Comparing methods with experiment: band gap

M-YTaO4 (C2/c): calculated: mBJ 5.32 eV; DFT-r2SCAN 4.65 eV; DFT (LDA) 3.98 eV | expt.: 5.0 eV (transmittance)
pyrite-type PdSb2: calculated: DFT-PBE 0.00 eV; DFT-PBEsol 0.00 eV; DFT (LDA) 0.00 eV | expt.: 0 eV (a metal, no gap)
tetragonal Ba2YCu3O6 (P4/mmm): calculated: DFT-HSE06 2.34 eV; DFT-PBEsol 0.00 eV; DFT-PBE 0.00 eV | expt.: 1.7 eV (optical gap, tetragonal, charge-transfer gap of semiconducting phase); 1.5 eV (optical gap, single crystal, 300 K, approximate absorption edge, reflectance-derived optical conductivity)
pyrite CuTe2: calculated: DFT-HSE06 0.00 eV; DFT-r2SCAN 0.00 eV; DFT (LDA) 0.00 eV | expt.: 0 eV (a metal, no gap)